{"compound": "rock-salt niobium nitride", "system": "at the lattice parameters of ZrN", "observed": "unstrained NbN (Fm-3m): bulk modulus 348 GPa", "method": "DFT-PBEsol", "compression modulus [GPa]": 194}
{"compound": "MoS4Ta", "space_group": "P-3m1, No. 164", "system": "(10-10) in-plane biaxial strain of -1.6%", "method": "DFT (LDA)", "D(E) averaged from about 0.4 eV below to about 0.4 eV above EF [states/eV per atom]": 0.321}